(110) RbKNaSb surface (F-43m, No. 216), 11.5 Å thick film / PBEsol / valence band maximum below the vacuum level 2.66 eV
(100) SrIr2Si2 surface (I4/mmm, No. 139), 12.3 Å thick film / BLYP (remark: doubtful: it includes the strain energy of another functional's geometry) / surface energy γ 1.16 J m-2
SnZnSSe, nanosheet / HSE06 (remark: doubtful) / valence band maximum below the vacuum level 6.15 eV
(001) Ru4Ir4Ni surface (I4/mmm, No. 139), 7.5 Å thick film / MACE-MPA-0 (machine-learned potential) / surface energy γ 2.75 J m-2
AgAuTe (C2/m, No. 12) / LDA / density of states within about 0.2 eV of the Fermi energy 0.182 states/eV per atom
ScAu2Zn (Fm-3m, No. 225) / r²SCAN / lattice constant a 6.526 Å
MgTi5Ni6 (C2/m, No. 12), Nb on the Ti site (NbTi) (site 2 of 3), on 1 of 10 sublattice sites / r2SCAN+rVV10 / density of states within about 0.4 eV of the Fermi energy 0.872 states/eV per atom
(0001) YLuO3 surface (R-3, No. 148), 19.8 Å thick film / r²SCAN / calculated band gap 2.67 eV
CaZn2GaSi (I-4m2), (100) surface, 6.0 Å film / r2SCAN+SOC / E_vac − E_F 3.93 eV
Y2Sc2In3N7 (R3m, No. 160), neutral Sc on the Y site (ScY) (site 1 of 2), 42-atom host supercell, chemical potentials taken from the elemental phases / SevenNet-l3i5+D3(BJ) (machine-learned potential) / formation energy E_f -0.37 eV
(100) Ta3NbV surface (C2/m, No. 12), 19.8 Å thick film / PBEsol / surface energy γ 2.84 J m-2
CoSbS3 (C2/m, No. 12) / rev-vdW-DF2 (remark: doubtful: so small a gap may close between the k-points) / calculated band gap 0.09 eV
MoNiAs (P-62m) / PET-OMat-S (machine-learned potential) / c44 81.16 GPa / Poisson's ratio from the Hill-averaged bulk and shear moduli 0.333 / aggregate compressional wave velocity V_P 5.602 km/s / speed of sound (shear waves, polycrystal) 2.802 km/s / Debye temperature from elastic constants 391.4 K
Ba3Sc2Cu2O5S2 (I4/mmm, No. 139), Cd on the Cu site (CdCu), on 1 of 4 sublattice sites / LDA+U / calculated maximum bandgap in the neighbourhood of the Fermi energy 1.611 eV / calculated HOMO-LUMO gap 0.000 eV [expt.: undoped Ba3Sc2Cu2O5S2 (I4/mmm): band gap 3.24 eV (powder, diffuse reflectance)]
ScGe2 (Fddd, No. 70) / HSE06 / cell volume per atom 19.6 Å^3/atom
TiWCo3Al3 (P-4m2, No. 115), Hf on the W site (HfW), on 1 of 4 sublattice sites / PBEsol / density of states within about 0.4 eV of the Fermi energy 1.038 states/eV per atom / total spin magnetic moment of the cell 0.000 μ_B / maximum local spin moment 0.000 μ_B / spin polarisation in the vicinity of the Fermi level 0.40 %
(110) FePt4Zn surface (P4/mmm, No. 123), 5.8 Å thick film / PBEsol / mean nearest-neighbour (NN) spacing 2.601 Å / height difference between the highest and lowest nuclei in the film 4.205 Å / shortest nearest-neighbor distance 2.568 Å
(001) SrSi2-type BaSi2 surface, 11.7 Å thick film / HSE06 (remark: doubtful: it includes the strain energy of another functional's geometry) / surface energy γ 0.80 J m-2
RuCoCu2Al6 (P3m1, No. 156), neutral vacant Al site (VAl) (site 4 of 6), cell size N_atoms = 40 / SCAN+rVV10 / density of states within about 0.4 eV of the Fermi energy 0.392 states/eV per atom
K2NaGaH6 (Fm-3m, No. 225) / PBEsol+D3(BJ) / effective mass of electrons 0.34 m_0
Hf4S5Se3 (P3m1, No. 156), Sc on the Hf site (ScHf) (site 2 of 4), on 1 of 12 sublattice sites / r2SCAN+rVV10 (remark: doubtful) / calculated maximum bandgap in the neighbourhood of the Fermi energy 0.421 eV
(110) Zr3ZnIn2 surface (P4/mmm, No. 123), 4.4 Å thick film / r²SCAN / density of states within about 0.2 eV of the Fermi energy 1.635 states/eV per atom
Pd4Au5, slab model of the (100) surface, ~8 Å slab cut parallel to {110} of the cubic parent structure, with Zn occupying the outermost Au sites / PBEsol / mean nearest-neighbour (NN) spacing 2.695 Å / thickness between the outermost atoms 6.904 Å / substituent–host NN distance in the slab 2.663 Å
YNiAl5 (P4/mmm, No. 123), Sc on the Y site (ScY), on 1 of 4 sublattice sites / PBEsol / density of states within about 0.4 eV of the Fermi energy 0.332 states/eV per atom
CuMoO4-III (P-1), Cl substituting for O (next to 1 Cu and 2 Mo), 6.25% Cl / r²SCAN (remark: not the ground state) / mean distance between the dopant and its 3 nearest neighbours 2.541 Å / atomic volume change ΔΩ/Ω_0 30.82 %
(11-20) V3Ru3Ga2 surface (R3m, No. 160), 10.5 Å thick film / vdW-DF3-opt2 / E_vac − E_F 4.82 eV
Ca2Ir2GaSi (P4mm, No. 99) / HSE12 / density of states within about 0.4 eV of the Fermi energy 0.312 states/eV per atom
(100) LaZnPO surface (P4/nmm, No. 129), 8.0 Å thick film / r²SCAN / valence band maximum below the vacuum level 4.00 eV
MgScAu4Al2 (R-3m) / HSE06 / density of states within about 0.4 eV of the Fermi energy 0.310 states/eV per atom
CoHfF6 (Fm-3m), Cr substituting for Co, 1 in 4 / PBEsol+DMFT / largest paramagnetic-state d-shell local moment at long times 3.888 μ_B / largest instantaneous d-shell magnetic moment 3.922 μ_B
V5S8 (C2/m, No. 12), Fe on the vanadium site (Fe_V) (site 1 of 3), on 1 of 10 sublattice sites / PBEsol+DMFT / largest paramagnetic-state d-shell local moment at long times 1.799 μ_B / largest instantaneous d-shell magnetic moment 2.308 μ_B
LaFe3Ge2 (P63/mmc), neutral N interstitial, 36-atom cell, from the pure elements / r2SCAN+rVV10 / formation energy E_f -0.50 eV